Q: What does GGA-PBEsol give for a neutral Sr-on-Mg antisite in SrMg2In9 (P4/mmm) (24-atom cell, from the pure elements)?
A: The formation energy is -1.0 eV.

Task: estimate the GGA-PBEsol result for Pr2O2Te (I4/mmm).
Answer: lattice parameter a 3.964 Å, unit-cell parameter c 12.64 Å, mass density 7.384 g/cc, mean nearest-neighbour distance 2.529 Å and mean interatomic distance between oxygen and its 4 nearest neighbouring atoms 2.301 Å
Experimentally, it has a = 4.056, c = 12.858 Å (diffraction).

Q: What does r²SCAN give for I at the S position (site 3 of 3) in monoclinic dicopper tin trisulfide (1 in 18) (remark: doubtful: two programs disagree under PBEsol)?
A: The net spin magnetization integrated over the cell is 0.992 μB.

Task: estimate the GGA-PBEsol result for PtAg2Cu3 intermetallic (Pmmm).
Answer: DOS within ~0.4 eV of EF 0.354 states/eV per atom